| formula | space group | system | lab value | theory | remark | result |
|---|---|---|---|---|---|---|
| HgAs2 | #69 | - | - | vdW-DF3-opt1 | - | volume per atom 23.2 A^3/atom |
| Ti2Si | Immm | - | - | DFT (r2SCAN) | - | bulk resistivity at room temperature 35.9 μΩ-cm |
| TaAgCu2 | #123 | - | - | PET-OMat-S (machine-learned potential) | - | Voigt–Reuss–Hill shear modulus 42.21 GPa; Hill-averaged Young's modulus 114.9 GPa; C11 203.3 GPa; C12 93.63 GPa; C13 120.8 GPa; C33 168.5 GPa |
| ZrIr2In | #225 | - | - | DFT (PBEsol) | - | lowest zone-center optical phonon frequency (negative if imaginary) 92.18 cm^-1 |
| TlCu3Se2 | #12 | - | - | WC | - | computed bandgap 0.00 eV |
| TaRuO4 | #65 | - | - | AM05 | doubtful | volume per atom 11.1 A^3/atom |
| RuGe2 | #12 | uniaxially strained by +0.5% along [100] | - | hybrid DFT (HSE06) | - | energy relative to the unstrained structure 0.390 meV atom⁻¹; uniaxial stress (tension positive) 1.653 GPa |
| LaMoN3 | #26 | - | - | DFT (PBEsol) | doubtful: it relaxed to a cell whose proportions differ from the given one's by over 8% | me* 0.40 m_0 |
| gallium vanadate | #216 | in the unit cell of AlVO4 | - | PBEsol+U | - | computed bandgap 3.82 eV |
| CuAsO4 | #82 | - | - | DFT (PBEsol) | - | lowest zone-center optical phonon frequency (negative if imaginary) 187.3 cm^-1 |
| Ti2CuSn | #123 | - | - | SevenNet-l3i5 (machine-learned potential) | - | Voigt–Reuss–Hill shear modulus 44.40 GPa; Hill-averaged Young's modulus 117.8 GPa; C11 139.1 GPa; C12 86.17 GPa; C13 102.4 GPa; C33 174.2 GPa |
| AlGa2P2Sb | #8 | - | - | DFT (r2SCAN) | - | volume per atom 22.9 A^3/atom |
| CoNiCu | #107 | - | - | DFT (r2SCAN) | - | lowest zone-center optical phonon frequency (negative if imaginary) 162.9 cm^-1 |
| AgAuSnO2 | #15 | - | - | BEEF-vdW | - | formation enthalpy -0.63 eV per atom |
| YZnCuSi2 | #119 | - | - | DFT (r2SCAN) | - | formation enthalpy -0.51 eV per atom |
| ZnTe | R3m | - | ZnTe (F-43m): thermal conductivity 18 W/(m K) (300 K); ZnTe (cubic, F-43m): thermal conductivity 0.18 W/(cm K) (300 K) | PET-MAD-S 1.6 (machine-learned potential) | - | isotropic average of the lattice thermal conductivity tensor at 300 K 22.87 W/(m K); κ_lat ⊥ c at 300 K 23.90 W/(m K); κl,avg (300 K, no isotope scattering) 23.91 W/(m K) |